Calculated properties

[MACE-MPA-0 (machine-learned potential)] rhombohedral In7Te10 [R32, rhombohedral], -0.75% (0001) biaxial strain: volume = 39.0 Å³ per atom [experiment: unstrained In7Te10 (R32): volume = 35.52 Å³/atom (diffraction)]
[PET-OMat-S (machine-learned potential)] tetragonal Cr2Au3Cu [P4/mmm, tetragonal] (remark: not the ground state): volume = 16.2 Å³ per atom
[r2SCAN meta-GGA] monoclinic Hf4ZrTi3O4 [Cm, monoclinic]: volume = 14.2 Å³ per atom
[DFT (PBEsol)] trigonal Pt2ZnSi2 [P-3m1, trigonal], at a pressure of 8 GPa: volume = 14.8 Å³ per atom
[DFT (PBEsol)] tetragonal Ta4Au [I4/m, tetragonal]: volume = 17.5 Å³ per atom
[r2SCAN meta-GGA] trigonal Sc3TaSn2 [P-3m1, trigonal]: volume = 21.2 Å³ per atom
[r2SCAN meta-GGA] tetragonal Rb2NaNbO4 [I-42m, tetragonal]: volume = 20.9 Å³ per atom
[DFT (PBEsol)] cubic V3W5 [Im-3m, cubic]: volume = 14.6 Å³ per atom
[HSEsol] Na3CrH6 [C2/m]: volume = 11.0 Å³ per atom
[r2SCAN meta-GGA] hexagonal YS [P63/mmc, hexagonal], initially wurtzite: volume = 25.7 Å³ per atom [experiment: YS (Fm-3m): volume = 20.65 Å³/atom (diffraction)]
[optB88-vdW] AlY [Pm-3m]: volume = 23.5 Å³ per atom
[r2SCAN meta-GGA] rhombohedral Sn5STe4 [R-3m, rhombohedral], at a pressure of 8 GPa: volume = 26.8 Å³ per atom
[r²SCAN+rVV10] trigonal Nb4Mo3Ir2 [P-3m1, trigonal]: volume = 16.2 Å³ per atom
[MACE-MPA-0 (machine-learned potential)] tetragonal Ca2LuCo7P3 [I-4m2, tetragonal]: volume = 14.5 Å³ per atom
[PET-OMat-S (machine-learned potential)] tetragonal Ru2Co11NiZn2 [I4/mmm, tetragonal], -1% (001) biaxial strain: volume = 11.3 Å³ per atom
[r2SCAN meta-GGA] N-Nb2O5 [C2/m, monoclinic]: volume = 14.1 Å³ per atom [experiment: Nb2O5 (C2/c): volume = 11.91 Å³/atom (diffraction)]